Task: estimate the DFT (PBE) result for hexagonal iron germanide.
Answer: local spin moment on Fe 1.50 μ_B
As measured, FeGe (P6/mmm) has an ordered moment of 1.67 μB (hexagonal, for Fe, 4.2 K).

Q: What does optB86b-vdW give for pyrite iron(II) disulfide [Pa-3, cubic]?
A: The local spin moment on Fe is 0.00 μ_B.

Q: What does BLYP give for jamesonite Pb4FeSb6S14 (remark: it relaxed far from the starting structure)?
A: The local spin moment on Fe is 3.26 μ_B.

Q: What does BEEF-vdW give for BaFeSi4O10 [P4/ncc, tetragonal]?
A: The local spin moment on Fe is 3.38 μ_B.

Q: What does r2SCAN meta-GGA give for alpha-BFO?
A: The local spin moment on Fe is 3.75 μ_B.
In the lab, it shows an ordered moment of 3.75 μB (R3c, for Fe).

Q: What does BEEF-vdW give for L12 Fe3Pt?
A: The local spin moment on Fe is 2.86 μ_B and the local spin moment on Pt is 0.41 μ_B.
Measurements on it find an ordered moment of 2.7 μB (Cu3Au type, for Fe, 4.2 K, atomically ordered) and an ordered moment of 0.5 μB (Cu3Au type, for Pt, 4.2 K, atomically ordered).

Task: estimate the revPBE+D3 result for FeO [Fm-3m].
Answer: local spin moment on Fe 3.32 μ_B
Experiment gives it an ordered moment of 4.03 μB (for Fe, for the composition Fe₀.₉₉O, at 8 K, by neutron diffraction, on a powder).

Q: What does PBE+D3 give for FeGe(OH)6 [P1] (remark: D3 may have made this false)?
A: The local spin moment on Fe is 3.41 μ_B.